Simulation summary

Pt2Cu5Ni [I4/mmm]
functional: HSE06 hybrid DFT
remark: doubtful: a missing or small moment may come from starting with too little spin, or none
mean atomic volume: 13 Å^3/atom

RbSnH [P21/m]
functional: r2SCAN meta-GGA
electron effective mass m*: 0.17 m_e

Ti3Se2 [I4/mmm]
functional: rVV10
E_form: -0.9 eV/atom

InGaAl2SbAs3 [Cm]
functional: HSE06 hybrid DFT
computed band gap Eg: 0.8 eV

intermetallic LiTiPdIn [F-43m]
functional: DFT-LDA
hole conductivity effective mass (directional harmonic mean): 1.043 m_e

LiSbS2 [Pnma]
functional: rVV10
electron effective mass m*: 0.44 m_e

Al3PSb2 [I-4m2], at 3 GPa
functional: HSE12s
computed band gap Eg: 1.4 eV

L12 SnPt3 [Pm-3m]
functional: PET-OMAD-S (machine-learned potential)
mean atomic volume: 16 Å^3/atom
expt.: volume = 16.00 Å³/atom (diffraction)

P4Se3 (tetraphosphorus triselenide) [Pnma], keeping the As4Se3 lattice
functional: r2SCAN+D3(BJ)
computed band gap Eg: 2.0 eV

intermetallic Nb4Mo3Ir [Pmmm]
functional: WC
density of states N(E) averaged over approximately EF ± 0.2 eV: 0.611 states/eV per atom

CaZnAs (calcium zinc arsenide) [C2/m]
functional: r2SCAN meta-GGA
mean atomic volume: 23 Å^3/atom

intermetallic WNi3 [P63/mmc]
functional: optB88-vdW
mean atomic volume: 12 Å^3/atom

intermetallic WNb2 [P-1], keeping the WMo2 lattice
functional: DFT (PBEsol)
wavenumber of the lowest-lying optical phonon at the Brillouin zone centre (negative if imaginary): 126.9 cm^-1

intermetallic TaMnRu2 [P4/mmm]
functional: DFT (PBEsol)
net spin moment: 1.0 μ_B/atom

LaInO3 (lanthanum indium oxide) [P63/mmc]
functional: DFT-LDA
computed smallest valence-to-conduction band gap at the same k-point: 2.276 eV

CdSbO2Cl [P21/m]
functional: r2SCAN+D4
E_form: -1.5 eV/atom